* LiCu$_3$TiTe$_4$ (P-43m): HISS calculated largest spacing between adjacent energy levels near the Fermi level 2.033 eV, calculated energy of the lowest unoccupied state relative to the highest occupied state 2.033 eV [measured: band gap 1.34 eV (powder, diffuse reflectance)]
* Ag$_8$Zn$_2$Ga(110) surface (C2/m), film thickness 7.8 Å: LDA DOS near E$_F$ (about ±0.2 eV) 0.289 states/eV per atom
* CdZn$_3$Se$_3$Te(11-20) surface (P3m1), film thickness 4.1 Å: HSE06 surface energy 0.16 J m-2
* ZrSn$_3$S$_4$Se$_4$ (C2/m), I-for-S substitution (next to 2 Sn and 1 Zr), 1 of 8 replaced: r2SCAN+SOC (remark: doubtful: it includes the strain energy of another functional's geometry) substitution energy E$_{sub}$ 0.16 eV
* Hf3Zr2S2Se8 (Cm), sheet, 1 layer: HSEsol+SOC valence band maximum below the vacuum level 6.12 eV
* Mg$_5$Zn$_2$In (Fmmm), neutral Mg self-interstitial, supercell of 32 atoms: PBEsol DOS near E$_F$ (about ±0.4 eV) 0.389 states/eV per atom
* Zr$_3$C$_2$N (P-3m1): r2SCAN+SOC DOS near E$_F$ (about ±0.2 eV) 0.167 states/eV per atom
* Pt$_9$ZnSn$_2$ (P4/mmm), Pb-for-Sn substitution, 1 of 8 replaced: HSE06 (remark: doubtful: it includes the strain energy of another functional's geometry) substitution energy E$_{sub}$ 1.18 eV
* α-PbO2-type tin dioxide, Ca-for-Sn substitution, 1 of 8 replaced: DD-RSH-CAM calculated energy of the lowest unoccupied state relative to the highest occupied state 3.363 eV, total spin moment per cell 2 Bohr magnetons, largest on-site spin moment 0.841 Bohr magnetons
* MgScCu2 (P4/mmm), Zn substituting for Cu, 1 in 16: PBEsol substitution energy E$_{sub}$ -0.15 eV
* Ti$_2$Pt$_9$In (P4/mmm), Mo-for-Ti substitution, 1 of 4 replaced: PBEsol substitution energy E$_{sub}$ 2.92 eV
* β-diniobium carbide(11-20) surface, film thickness 8.1 Å: r2SCAN DOS near E$_F$ (about ±0.2 eV) 0.667 states/eV per atom
* Ti2TaMo2 (R-3m): LDA DOS near E$_F$ (about ±0.2 eV) 1.123 states/eV per atom
* Al$_3$GaTe$_2$Se$_2$ (Cm): HSE06+D3 V/N 28.3 Å³ per atom
* ordered Mg$_{0.4}$Cd$_{0.6}$S(100) surface (I-4m2), film thickness 4.1 Å: r2SCAN electron affinity (EA) 3.49 eV
* Ag$_2$SbTe$_2$Se (Cm): MGGAC DOS near E$_F$ (about ±0.4 eV) 0.591 states/eV per atom
* PbCd$_2$ZnSe$_4$(010) surface (Cm), film thickness 10.6 Å: HSE06 surface energy 0.15 J m-2
* Ni$_2$CuAl$_3$ (P4/mmm), Mn-for-Cu substitution, 1 of 4 replaced: r2SCAN lattice parameter a 2.891 angstrom, lattice parameter c 8.741 angstrom, average distance from the impurity site to the 14 nearest atoms 2.713 angstrom, volume change per atom 0.656 %
* Ca2Pd2Cu (Immm): PET-OMAD-S (machine-learned potential) G$_{Hill}$ 30.54 GPa, VRH-averaged elastic modulus E 80.51 GPa, Voigt-Reuss-Hill Poisson ratio ν$_{VRH}$ 0.318, isotropic aggregate V$_P$ 4.394 km s⁻¹, transverse sound velocity v$_t$ of the polycrystalline aggregate 2.269 km s⁻¹, Θ$_D$ (elastic) 278.8 K
* InTe (C2/m), Pb substituting for In (site 2 of 3), 1 in 18: HSE06+D3(BJ) (remark: doubtful) substitution energy E$_{sub}$ 1.03 eV
* Fe6GaAl (P4/mmm): rVV10 (remark: doubtful: it includes the strain energy of another functional's geometry) E$_f$ -0.15 eV atom⁻¹
* full-Heusler Ba$_2$AuSb(110) surface, film thickness 11.5 Å: HISS valence band maximum below the vacuum level 3.29 eV
* SrMg$_5$P$_4$ (P-3m1): PBEsol V/N 20.9 Å³ per atom
* Fe3Ir8, (100) film, about 8 Å thick ({510} on the underlying cubic axes), with Co for the outermost Ir: r2SCAN (remark: doubtful) WF 4.86 eV
* Zn$_2$SnAs$_3$ (Cc), neutral Sn vacancy defect, 36-atom supercell, referenced to the pure elements: PBEsol formation energy 1.35 eV
* C$_2$NH$_8$Br (P2$_1$/m), Cl-for-Br substitution, 1 of 4 replaced: GW (G0W0 from r2SCAN) calculated largest spacing between adjacent energy levels near the Fermi level 7.899 eV, calculated energy of the lowest unoccupied state relative to the highest occupied state 7.899 eV
* Nb4Sn3 (I4/mmm): mBEEF (remark: doubtful: it includes the strain energy of another functional's geometry) E$_f$ -0.18 eV atom⁻¹
* LaPdAuGe$_2$, (100) surface slab, film thickness ~9 Å, plane indexed on the ordered lattice, Cu replacing the outermost Au atoms: r2SCAN calculated band gap 0.00 eV
* Ba$_2$YO$_3$F (P4/nmm), Ca-for-Ba substitution (5-fold site), 1 of 8 replaced: HISS calculated largest spacing between adjacent energy levels near the Fermi level 5.527 eV, calculated energy of the lowest unoccupied state relative to the highest occupied state 5.527 eV
* D022 niobium trialuminide (I4/mmm), Rh-for-Al substitution (site 2 of 2), 1 of 27 replaced: PBEsol substitution energy E$_{sub}$ 0.11 eV
* WAl$_5$ (P6$_3$22), Fe-for-Al substitution (site 2 of 3), 1 of 40 replaced: r2SCAN (remark: doubtful) substitution energy E$_{sub}$ 0.65 eV
* Fe$_2$Pt$_3$Ni$_3$ (Pmmm), neutral Ni vacancy defect (site 3 of 3), supercell of 32 atoms: r2SCAN+rVV10 DOS near E$_F$ (about ±0.4 eV) 0.598 states/eV per atom, near-E$_F$ spin polarization -54.69 %, total spin moment per cell 40.99 Bohr magnetons, largest on-site spin moment 3.448 Bohr magnetons